Calculated properties

| compound | symmetry | system | method | remark | result | observed |
|---|---|---|---|---|---|---|
| Al2 Ru1 | Fddd | uniaxial strain ∥ [010]: -1.5% | LDA | doubtful: the gap is so narrow that the bands may be crossed or inverted | calculated band gap 0.07 eV | unstrained Al2 Ru1 (Fddd): band gap = 0.3 eV (polycrystal, 95% dense, Arrhenius fit of resistivity above 500 K) |
| Hf1 N2 S1 Ti1 | I4mm | (001) biaxial strain, ε∥ = +1%, ε⊥ = 0 | LDA | - | strain energy per atom 3.206 meV per atom; average in-plane stress (tensile positive) 2.935 GPa | - |
| half-Heusler CuMgBi | F-43m | P = 3 GPa | vdW-DF3-opt1 | - | density of electronic states g(E) within roughly 0.2 eV on either side of the Fermi level 0.178 states/eV per atom; Fermi-surface average of vF 8.074 10⁵ m/s | - |
| cubic perovskite cesium magnesium chloride | - | P = 1 GPa | PBEsol | - | volume 24.8 Å³/atom | - |